Simulation summary

Crystal & Symmetry & Case & measured & Functional & Result \\
\hline
tetragonal KLaVO$_4$ & P4/nmm & - & - & r2SCAN & net magnetization 0.00 μB/atom \\
Cu2O & Pn-3m & - & volume = 12.96 Å³/atom (diffraction) & HSE06+D3 & mean atomic volume 12.6 Å³/atom \\
triclinic Nb$_4$XeF$_{22}$ & P1 & - & - & HSE06 & calculated direct band gap 5.20 eV \\
triclinic Sr$_4$La$_5$In$_5$Ta$_2$O$_{24}$ & P-1 & - & - & r2SCAN & r2SCAN electronic dielectric constant 4.30 \\
monoclinic MnAs$_2$O$_4$ & C2 & neutral oxygen vacancy & - & r²SCAN+U & change in total supercell magnetisation on introducing a vacancy 0.00 μB \\
hexagonal Nb$_2$Mo$_7$C$_6$O$_2$N$_2$ & P6$_3$/mmc & - & - & r2SCAN & net magnetization 0.00 μB/atom \\
Mg8NiRh12CuAs12 & Pm-3m & - & - & r2SCAN & incompressibility 126 GPa \\
tetragonal TiAg$_2$Al$_5$ & I4/mmm & - & - & r2SCAN & crystallographic density D$_x$ 5.17 g/cc; energy above the lowest-energy combination of other phases 32 meV atom⁻¹; cohesive energy 3.76 eV atom⁻¹; total DOS at the Fermi energy 0.21 per eV per atom \\